Calculations on a neutral Nb vacancy defect (v_Nb) (4-fold site) in monoclinic ZnTiNb2O8 [P2] (supercell size: 24 atoms) with PBEsol yield a net spin moment of the cell of 5 μB and a largest spin moment on one atom of 0.810 μB.

With HSE06+D3, we obtain for monoclinic Hf4SnSe9Te [Cm] a volume of 26.5 Å³ per atom.

With r²SCAN+rVV10, we obtain for the (110) surface of AcSCl [F-43m] (22.1 Å film) an electron affinity of 1.68 eV.

With PBEsol, we obtain for the neutral Ga self-interstitial (Ga_i) in hexagonal Y6GaBi2 [P-62m] (27-atom cell, chemical potentials of the pure elements) a formation energy of -0.34 eV.

Experimentally, KAuSe2 (P4/mbm) has a volume of 27.16 Å³/atom (diffraction). With PBEsol, we obtain for KAuSe2 [P4/mbm] a volume of 27.1 Å³ per atom.

With r²SCAN, we obtain for the (101) tetragonal Zn2GeTe4 surface [I-42m] (10.6 Å thick) an electron affinity of 4.19 eV.

With PBEsol+DMFT, we obtain for Cr2NbMoN4 [P3m1] a largest lasting moment of a d shell in the paramagnet of 0.743 μB and a largest instantaneous moment of a d shell of 2.049 μB.

Calculations on the (100) monoclinic Cu2Ru3O8 surface [C2/m] (14.1 Å thick) with r²SCAN yield a density of states within about 0.2 eV of the Fermi level of 0.379 states/eV per atom, a spin polarisation near the Fermi level of -66.52 % and a largest spin moment on one atom of 1.190 μB.